DFT results

PET-OMAD-S (machine-learned potential) run on In6 Ir1 [P4/mmm], -3% biaxial strain in the (001) plane (remark: without LO-TO splitting) finished: maximum zone-center phonon frequency (no LO-TO splitting) = 176 cm^-1
DFT-r2SCAN run on As2 B3 Sb1 [P3m1], -0.75% biaxial strain in the (10-10) plane (remark: without LO-TO splitting) finished: maximum zone-center phonon frequency (no LO-TO splitting) = 711 cm^-1
DFT (LDA) run on Al8 Au1 Pt3 [Pm3̄m] (remark: without LO-TO splitting) finished: maximum zone-center phonon frequency (no LO-TO splitting) = 335 cm^-1
DFT-r2SCAN run on Al3 N1 P2 [P3m1], -3% biaxial strain in the (0001) plane (remark: without LO-TO splitting) finished: maximum zone-center phonon frequency (no LO-TO splitting) = 697 cm^-1
SevenNet-l3i5 (machine-learned potential) run on TiRu4Pt [F-43m] (remark: without LO-TO splitting) finished: maximum zone-center phonon frequency (no LO-TO splitting) = 297 cm^-1
DFT-PBEsol run on C4 Ge1 Si3 Ta2 [R3m], at 6 GPa (remark: without LO-TO splitting) finished: maximum zone-center phonon frequency (no LO-TO splitting) = 895 cm^-1
MACE-MPA-0 (machine-learned potential) run on Hg1 Te1 [P3₂21], +3.6% shear strain between [11-20] and [0001] (remark: without LO-TO splitting) finished: maximum zone-center phonon frequency (no LO-TO splitting) = 168 cm^-1; vs observed: Hg1 Te1 (zinc blende, F-43m): highest zone-centre phonon = 116 cm⁻¹ (film, 1.5 K, resonant Raman scattering)
rVV10 run on LuFClI [R3m] (remark: without LO-TO splitting) finished: maximum zone-center phonon frequency (no LO-TO splitting) = 336 cm^-1
DFT-PBEsol run on Ge1 Si5 Sn2 [Cmm2] (remark: without LO-TO splitting) finished: maximum zone-center phonon frequency (no LO-TO splitting) = 448 cm^-1
DFT-HSE06 run on HgPbS2 [P-4m2], at 0.5 GPa (remark: without LO-TO splitting) finished: maximum zone-center phonon frequency (no LO-TO splitting) = 259 cm^-1
PET-OMat-S (machine-learned potential) run on Au1 La1 Na1 Sb1 [F4̄3m] (remark: without LO-TO splitting) finished: maximum zone-center phonon frequency (no LO-TO splitting) = 152 cm^-1
r2SCAN+D3(BJ) run on Hf3S2Se2Te2 [P3m1], -0.75% biaxial strain in the (0001) plane (remark: without LO-TO splitting) finished: maximum zone-center phonon frequency (no LO-TO splitting) = 299 cm^-1
DFT-PBEsol run on AlB2-type TiB₂, +2.4% biaxial strain in the (10-10) plane, other dimensions held (remark: without LO-TO splitting) finished: maximum zone-center phonon frequency (no LO-TO splitting) = 881 cm^-1
DFT-r2SCAN run on La2BiO2 [I4/mmm], +1.12% shear strain between [001] and [100] (remark: without LO-TO splitting) finished: maximum zone-center phonon frequency (no LO-TO splitting) = 431 cm^-1
optPBE-vdW run on LaGaIn2O6 [R-3] (remark: without LO-TO splitting) finished: maximum zone-center phonon frequency (no LO-TO splitting) = 563 cm^-1
optB86b-vdW run on Ba1 Sr1 Te2 [R3̄m], +3% uniaxial strain along [11-20] (remark: without LO-TO splitting) finished: maximum zone-center phonon frequency (no LO-TO splitting) = 131 cm^-1
DFT-PBEsol run on Cl2 Cu1 K1 [I4̄2d] (remark: without LO-TO splitting) finished: maximum zone-center phonon frequency (no LO-TO splitting) = 273 cm^-1
MACE-MPA-0 (machine-learned potential) run on Bi1 Ge1 Te2 [R3̄m] (remark: without LO-TO splitting) finished: maximum zone-center phonon frequency (no LO-TO splitting) = 122 cm^-1
DFT-r2SCAN run on Pd1 V1 [Pm3̄m] (remark: without LO-TO splitting) finished: maximum zone-center phonon frequency (no LO-TO splitting) = 178 cm^-1
DFT-r2SCAN run on C4 Ti4 V1 [I4/m], on the lattice of Ti4HfC4 (remark: without LO-TO splitting) finished: maximum zone-center phonon frequency (no LO-TO splitting) = 673 cm^-1
DFT-PBEsol run on Cl4 Cu1 Y1 [I4̄] (remark: doubtful: it relaxed to a cell whose proportions differ from the given one's by over 8%; without LO-TO splitting) finished: maximum zone-center phonon frequency (no LO-TO splitting) = 302 cm^-1
HSE12s run on SrCuSn2Si [I4mm] (remark: without LO-TO splitting) finished: maximum zone-center phonon frequency (no LO-TO splitting) = 313 cm^-1
DFT-r2SCAN run on MgFePt2 [P4/mmm], +1% biaxial strain in the (001) plane, other dimensions held (remark: without LO-TO splitting) finished: maximum zone-center phonon frequency (no LO-TO splitting) = 296 cm^-1
DFT-HSE06 run on Zr3NiO [Cmcm] (remark: without LO-TO splitting) finished: maximum zone-center phonon frequency (no LO-TO splitting) = 432 cm^-1